DFT results

PET-OMAD-S (machine-learned potential) gives In3AlZn2Ta6 in I4mm, No. 107 a ΔE_f of 0.06 eV/atom.
optB88-vdW gives Ni2Sc2Si in Immm, No. 71 (remark: doubtful: it includes the strain energy of another functional's geometry) a ΔE_f of -0.72 eV/atom.
HSE06 predicts that Zn3PdIr2 in P4/mmm, No. 123 has a volume of 13.8 Å3/atom.
PBEsol gives ZnMoPt6 in P4/mmm (on the lattice of MgMoPt6) a DOS within ~0.2 eV of E_F of 0.675 states/eV per atom.
SevenNet-0 (machine-learned potential) predicts that Ti5SiMo2Ru4 in I4/mmm, No. 139 has an arithmetic mean of the Voigt and Reuss shear moduli of 48.60 GPa, a Young's modulus E in the Hill approximation of 134.9 GPa, a highest Γ-point phonon frequency of the simulation cell of 270.8 cm^-1, a ΔH_mix relative to Ti3MoRu2 (P4/mmm) and Si3MoRu2 (P4/mmm) of -13.13 meV atom⁻¹, a ν (Hill average) of 0.388 and a polycrystalline longitudinal sound velocity of 5.725 km/s.
rev-vdW-DF2 gives InBi in P4/nmm (+2.4% biaxial strain in the (001) plane, other dimensions held) (remark: without LO-TO splitting) a highest Γ-point phonon frequency of 105 cm^-1.
HISS gives ZnSrLiF6 in P312, No. 149 (biaxially strained by +1.5% in the (0001) plane) a volume of 13.6 Å3/atom.
TM predicts that AlGaCdSSe3 in P1, No. 1 (remark: doubtful: the cell isn't fully relaxed) has a conduction-band effective mass of 0.21 mₑ.
r2SCAN predicts that NiAs-type AlAs in P63/mmc (remark: without LO-TO splitting) has a highest Γ-point phonon frequency of 412 cm^-1. Experimentally, AlAs (zinc blende, F-43m) has a highest zone-centre phonon of 363 cm⁻¹ (Raman).
Stillinger-Weber (force field) predicts that Zn2CdSTe2 in I-4m2, No. 119 has a volume of 26.9 Å3/atom.
BEEF-vdW predicts that VFeCoSi in F-43m has a lowest zone-center optical phonon frequency (negative if imaginary) of 233.9 cm^-1.
r2SCAN predicts that PtGe2 in Pnnm has an electrical resistivity at 300 K of 27.5 micro-ohm cm. In experiments on it, the resistivity is 28.2 μΩ cm.
PBEsol gives GaAlFe6Si4 in I4/mmm, No. 139 (+1.5% axial strain in the [001] direction) a calculated electronic band gap of 0.00 eV.
HISS gives TaRhPtPd in I-4m2 a volume of 14.9 Å3/atom.
MEAM (force field) predicts that Ni2Ti in Cmcm, No. 63 (-1% axial strain in the [010] direction) (remark: doubtful: it relaxed to a cell whose proportions differ from the given one's by over 8%) has a lowest zone-center optical phonon frequency (negative if imaginary) of 129.6 cm^-1.
optB88-vdW predicts that Zn2MgTe3 in Cmc21, No. 36 (remark: doubtful: it includes the strain energy of another functional's geometry) has a ΔE_f of -0.60 eV/atom.